Crystal  Space group  Functional  Result  experiment
rocksalt cesium hydride  -  PBEsol  density ρ 3.627 g/cc; mean nearest-neighbour (NN) spacing 3.130 Å; length of lattice vector a 6.259 Å; ⟨d⟩ from the Cs site to its 6 NNs 3.130 Å  density = 3.4 g/cm³ (298 K), a = 6.38 Å (NaCl type (B1))
ordered CdSe0.5Te0.5  #156  r²SCAN  density ρ 5.591 g/cc; mean nearest-neighbour (NN) spacing 2.706 Å; length of lattice vector a 4.488 Å; length of lattice vector c 7.344 Å; shortest distance between cadmium and a neighbouring atom 2.659 Å  -
zinc germanium arsenide  #115  PBEsol  density ρ 5.325 g/cc; mean nearest-neighbour (NN) spacing 2.429 Å; length of lattice vector a 3.983 Å; length of lattice vector c 5.658 Å; shortest distance between zinc and a neighbouring atom 2.415 Å  ZnGeAs2 (chalcopyrite, I-42d): density = 5.32 g/cm³
TaRu2  #227  PBE  density ρ 13.65 g/cc; mean nearest-neighbour (NN) spacing 2.691 Å; length of lattice vector a 7.198 Å; ⟨d⟩ from the Ta site to its 16 NNs 3.017 Å  -
Sr2HfTiO6  #123  r²SCAN  density ρ 6.375 g/cc; mean nearest-neighbour (NN) spacing 2.138 Å; length of lattice vector a 4.027 Å; length of lattice vector c 7.991 Å; ⟨d⟩ from the Hf site to its 6 NNs 2.034 Å  -
ordered Ti0.5Zr0.5O2  #59  LDA  density ρ 5.575 g/cc; mean nearest-neighbour (NN) spacing 1.975 Å; length of lattice vector a 3.440 Å; cell length b 3.469 Å; length of lattice vector c 10.14 Å; ⟨d⟩ from the Ti site to its 8 NNs 2.127 Å  Ti0.5Zr0.5O2 (orthorhombic, Pbcn): density = 5.15 g/cm³ (theoretical density from unit cell)
Ag2InGaTe4  Fmm2  LDA  density ρ 6.199 g/cc; mean nearest-neighbour (NN) spacing 2.669 Å  -
GeSi2  P3m1  PBE  density ρ 3.328 g/cc; mean nearest-neighbour (NN) spacing 2.393 Å; length of lattice vector a 3.928 Å; length of lattice vector c 9.620 Å; ⟨d⟩ from the Ge site to its 4 NNs 2.415 Å  -
HfMoS4  #187  r2SCAN+D3(BJ)  density ρ 5.625 g/cc; mean nearest-neighbour (NN) spacing 2.475 Å; length of lattice vector a 3.343 Å; length of lattice vector c 12.28 Å; ⟨d⟩ from the Hf site to its 6 NNs 2.504 Å  -
TiMo2NbSi4  #25  r²SCAN  density ρ 6.197 g/cc; mean nearest-neighbour (NN) spacing 2.596 Å; length of lattice vector a 3.133 Å; cell length b 7.955 Å; length of lattice vector c 4.784 Å; ⟨d⟩ from the Mo site to its 12 NNs 2.775 Å  -
Ir3Pt  #44  PBEsol  density ρ 22.32 g/cc; mean nearest-neighbour (NN) spacing 2.707 Å; length of lattice vector a 2.726 Å; cell length b 8.946 Å; length of lattice vector c 4.709 Å; ⟨d⟩ from the Ir site to its 12 NNs 2.727 Å  -
CdPtF6  #148  PBE  density ρ 5.816 g/cc; mean nearest-neighbour (NN) spacing 2.004 Å; length of lattice vector a 5.329 Å; length of lattice vector c 14.68 Å; ⟨d⟩ from the Cd site to its 6 NNs 2.269 Å  density = 6.28 g/cm³ (LiSbF6 type, powder), a = 5.116 Å (single crystal, X-ray diffraction)